| crystal | symmetry | theory | calculated band gap [eV] | measured |
|---|---|---|---|---|
| ordered In0.75Ga0.25P | P-4m2 | DFT (LDA) | 0.65 | In0.75Ga0.25P (P63mc): band gap 1.6 eV (nanostructure, 10 K, photoluminescence assigned to band-to-band emission) |
| B3PAsSb | P3m1 | DFT-HSE06 | 1.09 | - |